GGA-PBEsol predicts that Ti₂ZrMoSi₄ (#25) has a ΔE_f of -0.48 eV per atom.

GGA-PBEsol predicts that KLuS₂ (#166) (P = 0.5 GPa) (remark: without LO-TO splitting) has a highest optical phonon frequency at Γ of 286 1/cm. Experiment gives KLuS2 (R-3m) at ambient pressure a highest zone-centre phonon of 287 cm⁻¹ (single crystal, 300 K, Raman).

GGA-PBEsol gives RhCo₂Ni (#123) a mean density of states in a window of roughly ±0.2 eV centred on E_F of 1.376 states/eV per atom, a mean carrier speed at the Fermi energy of 2.727 10⁵ m/s, a spin polarization around the Fermi energy of -46.63 %, a maximum local spin moment of 1.700 μB, a free-carrier plasma energy averaged over all directions of 6.201 eV and a basal-plane Drude plasma energy ħω_p of 6.542 eV.

GGA-PBE predicts that BaCaHf2O6 (P4/mmm) (remark: doubtful) has a direction-averaged hole mass m_h (harmonic mean) of 1.316 m_0.

PET-OMat-S (machine-learned potential) predicts that PtPd₅Si₃ (#38) has a bulk elastic modulus of 178 GPa.

MACE-MPA-0 (machine-learned potential) predicts that Ta₂WCo₉ (#160) has an atomic volume of 12.0 Å³/atom.

GGA-PBEsol predicts that GeSi7 (Amm2) (-1% biaxial strain in the (100) plane) (remark: doubtful: the gap is so narrow that the bands may be inverted) has a m_e* of 0.26 m_0.

GGA-PBEsol predicts that Hf₄TiCN₄ (#160) has a lattice parameter a of 3.165 Å, a lattice constant c of 38.48 Å, a calculated density of 12.38 g/cm3 and a mean distance to the closest neighbouring atom of 2.220 Å.